Computed values

MgSb2O6 (P-31m, trigonal) was studied in hybrid DFT (HSE06), where its theoretical direct band gap equals 4.340 eV, its Voigt–Reuss–Hill shear modulus equals 68.89 GPa, its Hill-averaged Young's modulus equals 175.4 GPa, its elastic stiffness constant C11 equals 308.4 GPa, its elastic stiffness constant C12 equals 133.2 GPa and its elastic stiffness constant C13 equals 58.32 GPa. When MgSb2O6 (P42/mnm) is measured, the optical gap is 4.3 eV (powder, optical).

Ga3B2As4Sb (Cm, monoclinic) was studied in evGW@r2SCAN, where its theoretical direct band gap equals 1.393 eV.